Computed values

[PBE] Ti2NbCu3 in P3m1, at 15 GPa: calculated E_g = 0.00 eV
[PBEsol] ThIr2Si2 in P4/nmm: calculated E_g = 0.00 eV [observed: band gap 0 eV (a metal, no gap)]
[HSE06@PBE] ZrGe2SiO8 in Cmmm, -0.8% biaxial strain in the (001) plane: calculated E_g = 4.09 eV
[PBE] BaH2 in Fm-3m (remark: doubtful): calculated E_g = 1.35 eV
[PBE+D3(BJ)] Mg3ZnSi4As8 in P1: calculated E_g = 1.12 eV
[GW (G₀W₀@PBE)] TiPBr in P3m1, -1.5% biaxial strain in the (0001) plane, other dimensions held: calculated E_g = 1.46 eV
[BLYP] Heusler VMn2Al in Fm-3m (remark: doubtful): calculated E_g = 0.00 eV
[HSE06@PBE] RbCdGeAs2 in P-1, -1.2% uniaxial strain along [100]: calculated E_g = 1.22 eV
[r2SCAN] SrMn2As2 in P-3m1: calculated E_g = 0.24 eV
[GW (G₀W₀@PBEsol)] 4H diamond (C) in P63/mmc, +1.6% uniaxial strain along [0001]: calculated E_g = 5.90 eV [observed: unstrained C (diamond, Fd-3m): band gap 5.4 eV (298 K)]
[PBE+SOC] B2 AuZn in Pm-3m: calculated E_g = 0.00 eV [observed: band gap 0 eV (CsCl type, a metal, no gap)]
[BLYP] rocksalt SnS in Fm-3m: calculated E_g = 0.47 eV [observed: SnS (orthorhombic, Pnma): band gap 1.1 eV (approximate)]
[AM05] VWN2 in R-3m (remark: doubtful): calculated E_g = 0.00 eV
[SCAN] ZB InP: calculated E_g = 0.75 eV [observed: band gap 1.29 eV (zincblende, 300 K)]
[MS2] RuAl in P2_13: calculated E_g = 0.00 eV [observed: RuAl (Pm-3m): band gap 0 eV (metallic, no gap)]
[HSE06@PBE] HfSnO4 in P-4m2: calculated E_g = 3.38 eV
[PBEsol] CoCu3Al3 in R3m, -1.2% biaxial strain in the (0001) plane: calculated E_g = 0.00 eV
[MS2] YScAlN3 in C2/m: calculated E_g = 0.62 eV
[HSE06@PBE] B2NP in P3m1, +2% biaxial strain in the (11-20) plane, other dimensions held: calculated E_g = 1.30 eV
[GLLB-SC] BaCa2As2 in P-3m1: calculated E_g = 2.91 eV
[PBE+D3(BJ)] NbWS4 in P-6m2, +4.5% biaxial strain in the (0001) plane, other dimensions held: calculated E_g = 0.00 eV
[PBE] Ti4NbN5 in I4/m: calculated E_g = 0.00 eV
[r2SCAN+rVV10] TiMo3S8 in P-6m2, -3% biaxial strain in the (0001) plane, other dimensions held: calculated E_g = 0.00 eV
[r2SCAN] AgTlTeO3 in Iba2, +3.38% shear strain between [100] and [010]: calculated E_g = 2.37 eV